Calculated properties

We ran PBEsol on the (010) face of ordered CdSe₀.₂Te₀.₈ (R3m) (9.3 Å film) (remark: doubtful: it includes the strain energy of another functional's geometry) and found that its surface energy γ is 0.3 J/m^2.

When InAl₂As₂Sb (Imm2) is calculated with PBEsol, the min. optical phonon freq. at Γ (imag. as negative) is 48.14 cm-1.

We ran PBE+D3(BJ) on Hg substituting for Ga (next to 1 Ga and 3 Se) in In2Ga2SSe3 (P3m1) (1 in 8) (remark: doubtful: the moment doesn't fit the electron count, so bands are partly filled on this k-mesh) and found that its net magnetic moment of the simulation cell (spin only) is 0.556 μB and its maximum site-projected spin moment is 0.038 μB.

When In substituting for Ge (site 1 of 2) in Ge2SiN4 (Cc) (1 in 8) is calculated with LDA, the calculated widest gap in the density of states around E_F is 2.328 eV and the calculated E_gap (HOMO-LUMO) is 0.000 eV.

We ran PBEsol on the (100) face of ordered Cd₀.₈Zn₀.₂Te (Imm2) (6.9 Å film) and found that its ionization potential is 5.3 eV.

When a neutral O self-interstitial in Sr₃CuFe₂O₆ (P4/mmm) (48-atom cell) is calculated with revPBE, the electronic density of states near the Fermi level (within about 0.4 eV) is 0.345 states/eV per atom, the spin polarisation of the electronic states near the Fermi level is -64.47 % and the maximum site-projected spin moment is 3.434 μB.

When CdSnSiGeO₇ (P1) is calculated with r²SCAN (remark: doubtful: it includes the strain energy of another functional's geometry), the formation energy is -2.1 eV per atom.

We ran PBE+D3(BJ) on MgPb₃I₈ (P2/m) and found that its average spacing between neighboring layers is 6.931 angstrom.

We ran PBE on the (111) face of red copper oxide (Cu₂O) (Pn3̄m) (9.9 Å film) and found that its surface energy γ is 0.7 J/m^2.

We ran HSE06@PBE on the (101) face of rutile germanium(IV) oxide (9.6 Å film) and found that its calculated band gap is 2.9 eV. Measurements on bulk GeO2 (rutile, P42/mnm) find a band gap of 4.68 eV (10 K, optical absorption).

When the (001) face of anhydrite (anhydrous calcium sulfate) (14.0 Å film) is calculated with r²SCAN, the calculated minimum direct energy gap is 6.977 eV.

We ran GFN1-xTB (tight binding) on neutral antisite Mo on the Ti sublattice in TiMoS₂Se₂ (P3m1) (24-atom cell) (remark: doubtful: it relaxed to a cell whose proportions differ from the given one's by over 8%) and found that its electronic density of states near the Fermi level (within about 0.4 eV) is 0.542 states/eV per atom.